{"formula": "Ag2Te", "sg": "I4/mmm", "xc": "GGA-PBEsol", "volume per atom [Å³/atom]": 23.7, "experiment": "Ag2Te (P21/c): volume = 22.61 Å³/atom (diffraction)"}
{"formula": "ordered CuInS0.5Se1.5", "sg": "C2", "xc": "PET-MAD-S 1.6 (machine-learned potential)", "volume per atom [Å³/atom]": 23.7}